DFT results

GLLB-SC run on NiAs-type BaO, +1% biaxial strain in the (10-10) plane finished: calculated energy band gap = 5.39 eV [measured: unstrained BaO (Fm-3m): band gap 4.2 eV (single crystal)]
PBEsol run on In2ZnLaAl in #107 finished: ab-plane ρ × λ = 25.27 10⁻¹⁶ Ω m², ρ_0 × λ (∥ c) = 41.46 10⁻¹⁶ Ω m², VRH Poisson's ratio = 0.280, isotropic aggregate V_P = 4.111 km s⁻¹, speed of sound (shear waves, polycrystal) = 2.274 km s⁻¹, elastic Debye temperature θ_D = 266.8 K
PBEsol run on Ti2N2O in #139 finished: stiffness matrix element C33 = 257.2 GPa, stiffness matrix element C44 = 28.48 GPa, VRH Poisson's ratio = 0.385, isotropic aggregate V_P = 8.488 km s⁻¹, speed of sound (shear waves, polycrystal) = 3.672 km s⁻¹, elastic Debye temperature θ_D = 513.2 K
LDA run on InAsS in #11, +2.4% uniaxial strain along [100] finished: frequency of the lowest Γ-point optical mode (negative values denote imaginary frequencies) = 28.61 1/cm
r2SCAN+SOC run on Ti4C5 in #87 finished: formation energy from the elements = -0.17 eV/atom
HSE06 run on Ta2O5 in #65 finished: volume = 13.7 Å³/atom [measured: Ta2O5 (Pmmm): volume 12.73 Å³/atom (diffraction)]
PBEsol run on ordered AlP0.375As0.5Sb0.125 in #6 finished: electron effective mass = 0.30 m_0
r2SCAN run on ordered SrGaAlTe0.5S3.5 in #8 finished: volume = 25.0 Å³/atom
PBEsol run on AgSi2P3 in #44 finished: frequency of the lowest Γ-point optical mode (negative values denote imaginary frequencies) = 49.34 1/cm, average κ_L at 300 K = 12.35 W/(m K), directionally averaged lattice thermal conductivity at 300 K without isotope scattering = 12.47 W/(m K)
HSE12 run on ScK3Cl6 in #148 (remark: doubtful) finished: electron effective mass = 4.72 m_0
PBEsol run on Hg3S2Se in C2/c finished: bulk modulus B_0 = 21 GPa
r2SCAN run on ZnO in #216, -1.2% uniaxial strain along [001] (remark: without LO-TO splitting) finished: highest Γ-point phonon frequency = 395 1/cm [measured: unstrained ZnO (P63mc): highest zone-centre phonon 551.7 cm⁻¹ (single crystal, 10 K, inelastic neutron scattering)]
PBEsol run on InSrGeH in #156, on the lattice of SrInSnH finished: calculated min. direct gap = 0.359 eV
LDA run on Ga2IrCu in #225 finished: D(E) averaged from about 0.2 eV below to about 0.2 eV above E_F = 0.394 states/eV per atom, mean Fermi speed = 7.915 10⁵ m/s, stiffness matrix element C11 = 191.0 GPa, stiffness matrix element C12 = 199.4 GPa, stiffness matrix element C44 = 56.72 GPa
r2SCAN run on CoSnCl6 in R-3 finished: formation energy from the elements = -1.03 eV/atom
r2SCAN run on MoP2 in Cmc21, +1% biaxial strain in the (100) plane finished: distance from molybdenum to the furthest atom in its first coordination sphere = 2.537 Å, ε_⊥ (normal to the (100) plane) = -0.584 %
rev-vdW-DF2 run on Ta2P3 in P-6m2, on the lattice of Mo2P3 finished: D(E) averaged from about 0.2 eV below to about 0.2 eV above E_F = 0.562 states/eV per atom
PBEsol run on ordered CuIn0.5Ga0.5Se2 in #82 finished: frequency of the lowest Γ-point optical mode (negative values denote imaginary frequencies) = 48.83 1/cm, one-third of the trace of the high-frequency dielectric tensor = 8.098, directionally averaged long-wavelength refractive index = 2.846
PET-OMAD-S (machine-learned potential) run on ordered Ca2Se0.5S2.5 in #8 finished: formation energy from the elements = -1.60 eV/atom
optB88-vdW run on Pd2In5Sr in #71 finished: calculated energy band gap = 0.00 eV
MACE-MPA-0 (machine-learned potential) run on ordered GaP0.5Sb0.5 in #160, +2.4% biaxial strain in the (0001) plane, other dimensions held finished: frequency of the lowest Γ-point optical mode (negative values denote imaginary frequencies) = 39.48 1/cm
MS-PBEl run on ordered ZnS0.5Se0.25Te0.25 in #38 finished: direction-averaged hole mass m_h (harmonic mean) = 0.297 m_0
PBEsol run on BaCuAl3 in I4mm finished: bulk modulus B_0 = 62 GPa
HISS run on monoclinic WZnO4 (remark: without LO-TO splitting) finished: highest Γ-point phonon frequency = 962 1/cm [measured: highest zone-centre phonon 906.9 cm⁻¹ (wolframite, 298 K, highest Raman-active mode, Ag; infrared modes not listed, Raman spectroscopy)]
PBEsol run on Cu5InTe in P4/mmm, on the lattice of Ni5InTe finished: D(E) averaged from about 0.2 eV below to about 0.2 eV above E_F = 0.261 states/eV per atom
HSE06 run on Zn4AsPN6 in #8, -1% biaxial strain in the (010) plane finished: calculated energy band gap = 3.65 eV
vdW-DF-C09 run on MoLaN2 in #123 finished: frequency of the lowest Γ-point optical mode (negative values denote imaginary frequencies) = 167.2 1/cm
HSE06 run on Hf2N2S in P-3m1, +0.75% uniaxial strain along [0001] finished: calculated min. direct gap = 2.821 eV
WC run on Mg2Y2LuIn in P-3m1 finished: calculated energy band gap = 0.00 eV
LDA run on PtSnS4 in #74 finished: electron effective mass = 0.40 m_0
EV93 run on Ni2Pt7 in #162, +2.4% biaxial strain in the (11-20) plane, other dimensions held finished: D(E) averaged from about 0.2 eV below to about 0.2 eV above E_F = 1.431 states/eV per atom, spin polarization P close to the Fermi level = -48.17 %, maximum atom-resolved spin moment = 1.040 μ_B
r2SCAN run on TaNb2Si2C5 in P3m1 finished: mass density = 6.337 g/cm^3, average distance from each atom to its closest neighbor = 1.978 Å, a = 3.250 Å, lattice parameter c = 13.84 Å, avg. NN distance at the Ta site (4 neighbors) = 2.057 Å